orthorhombic copper zinc silicon sulfide, under biaxial strain of +0.75% in the (001) plane by PBEsol => static dielectric constant 9.7
CrMo3Ru2 (R-3m) by WC => theoretical band gap 0.00 eV
orthorhombic tungsten phosphide, under biaxial strain of +1.5% in the (001) plane by PBEsol => volume 14.5 Å³/atom; vs experiment: unstrained WP (Pnma): volume 14.39 Å³/atom (diffraction)
zinc metatitanate (Cmc21) by HISS => theoretical band gap 4.81 eV; vs experiment: ZnTiO3 (R-3): band gap 3.1 eV
MgCdTe2 (P-4m2), +3% biaxial strain in the (001) plane, other dimensions held by LDA => energy relative to the unstrained cell 15.71 meV/atom, mean in-plane stress, positive in tension 2.426 GPa
nickel metasilicate (R-3), uniaxially strained by -0.75% along [0001] by HSE06 => net magnetic moment 0.40 μB/atom
tungsten dioxide (Fm-3m), under biaxial strain of +1% in the (001) plane by HSE06 => lowest optical phonon at the zone centre (negative if imaginary) -144.5 cm⁻¹
molybdenum dinitride (P-6m2), under biaxial strain of +0.75% in the (0001) plane by LDA => theoretical band gap 0.98 eV
NaBiHf2O6 (Imm2) by HSE06 => theoretical band gap 4.31 eV
LiYRhAs (F-43m) by PBEsol => theoretical smallest direct gap 0.533 eV
ZrTa3Zn2 (Fmm2) by optB88-vdW => density of states within about 0.2 eV of the Fermi level 0.843 states/eV per atom
B1 lead selenide, under biaxial strain of -2.4% in the (110) plane by vdW-DF2 => energy relative to the unstrained cell 9.817 meV/atom, mean in-plane stress, positive in tension -2.049 GPa
CaAlGa3 (I-4m2) by r2SCAN => resistivity times mean free path, ρλ (along c) 40.42 10⁻¹⁶ Ω m²
NaCuInGaTe4 (I-4) by PET-OMAD-S (machine-learned potential) => bulk modulus 36 GPa
Hg2GeSiAs4 (I-4), uniaxially strained by +1% along [001] by PBEsol => lowest optical phonon at the zone centre (negative if imaginary) 24.96 cm⁻¹
PbB2ZrS5O (P1) by r2SCAN => mean distance from S to its nearest neighbour 1.824 Å